Calculated properties

| compound | symmetry | case | expt. | theory | remark | real part of the refractive index | birefringence Δn |
|---|---|---|---|---|---|---|---|
| hexagonal perovskite Ba₅Nb₄O₁₅ | - | at the r2SCAN+rVV10 geometry | - | DFT (r2SCAN) | of the electrons alone, at long wavelengths | 2.16 | 0.129 |
| Ba₃MgO₉Ta₂ | P3̄m1 | - | - | DFT (r2SCAN) | of the electrons alone, at long wavelengths | 2.06 | 0.0238 |
| anglesite (O₄PbS) | - | - | refractive index 1.8823 (anglesite, at 589 nm, single value), size of the birefringence 0.017 (anglesite, single crystal, at 589 nm, natural gem crystal) | DFT (r2SCAN) | of the electrons alone, at long wavelengths | 1.88 | 0.0191 |
| distorted-rutile NbO₂ | I4₁/a | with r2SCAN cell and atomic positions | - | DFT-PBEsol | on the structure from r²SCAN, of the electrons alone, at long wavelengths | 3.69 | 0.336 |
| pyrite FeS₂ | - | at the r2SCAN+rVV10 geometry | refractive index 2.6 (at 550 nm) | DFT (r2SCAN) | of the electrons alone, at long wavelengths | 3.89 | 0.000 |
| BaO₉Te₄ | C2/c | - | - | PBE+D3 | of the electrons alone, at long wavelengths | 2.14 | 0.193 |
| rock-salt ClNa | Fm3̄m | at the r2SCAN+rVV10 geometry | refractive index 1.54 (approximate) | DFT (r2SCAN) | of the electrons alone, at long wavelengths | 1.56 | 0.000 |
| Ba2ZnSi2O7 | C2/c | - | - | HSEsol | of the electrons alone, at long wavelengths | 1.71 | 0.0237 |
| FeGdO₃ perovskite | - | - | - | PBE0 | of the electrons alone, at long wavelengths | 2.25 | 0.0406 |
| corundum-type Mg₄Nb₂O₉ | - | - | - | PBE+D3 | of the electrons alone, at long wavelengths | 2.01 | 0.0208 |
| zinc-blende ZnSe | F-43m | on the r2SCAN structure | refractive index 2.4 (at 2500 nm) | r2SCAN with independent particles and HSE06's gap, at 589 nm | - | 2.63 | 0.000 |
| niter (KNO₃) | - | - | refractive index 1.335 (at 589 nm, lower of two listed indices), size of the birefringence 0.172 (niter, single crystal, at 589 nm) | HSEsol | of the electrons alone, at long wavelengths | 1.43 | 0.154 |
| LiMgVO4 | Cmcm | - | - | r2SCANh | of the electrons alone, at long wavelengths | 1.82 | 0.0252 |
| thenardite (Na2SO4) | Fddd | - | refractive index 1.485 (at 589 nm), size of the birefringence 0.015 (thenardite, single crystal, at 589 nm) | r2SCANh | of the electrons alone, at long wavelengths | 1.47 | 0.0145 |
| rock-salt CoO | Fm3̄m | lattice parameters and atomic positions from r2SCAN+D3 | refractive index 2.3 (at 589 nm) | hybrid DFT (HSE06) | D3 may have made this false; on the structure from r²SCAN+D3, of the electrons alone, at long wavelengths | 2.22 | 0.000 |
| double perovskite Ba₂O₆WZn | - | - | - | RPBE | of the electrons alone, at long wavelengths | 2.20 | 0.000 |
| BaF₃Li | Pm3̄m | - | refractive index 1.544 (powder, at 589 nm, grain immersion) | PBE0 | of the electrons alone, at long wavelengths | 1.56 | 0.000 |
| BaO₇P₂Zn | P1̄ | - | - | DFT-PBEsol | of the electrons alone, at long wavelengths | 1.75 | 0.0594 |
| β-GaS | P63/mmc | on the r2SCAN+rVV10 structure | refractive index 2.715 (at 633 nm) | r2SCAN+rVV10 with independent particles and G0W0's gap, at 589 nm | - | 2.54 | 0.0343 |
| NiWO4 | P2/c | - | - | PBE+U | of the electrons alone, at long wavelengths | 2.28 | 0.152 |
| spinel CdCr₂O₄ | Fd3̄m | lattice parameters and atomic positions from r2SCAN+D3 | - | hybrid DFT (HSE06) | on the structure from r²SCAN+D3, of the electrons alone, at long wavelengths | 2.11 | 0.000 |
| beryl (Al₂Be₃O₁₈Si₆) | - | - | refractive index 1.58 (beryl, single crystal, at 589 nm), size of the birefringence 0.006 (beryl, single crystal, at 589 nm) | DFT (LDA) | of the electrons alone, at long wavelengths | 1.59 | 0.000623 |
| Bi2MoO6 | P21/c | - | - | r2SCAN+D3 | D3 may have made this false; of the electrons alone, at long wavelengths | 2.28 | 0.0292 |
| rock-salt CsF | Fm-3m | - | refractive index 1.477 (cubic, single crystal, at 589 nm, 298 K) | DFT-PBE | of the electrons alone, at long wavelengths | 1.51 | 0.000 |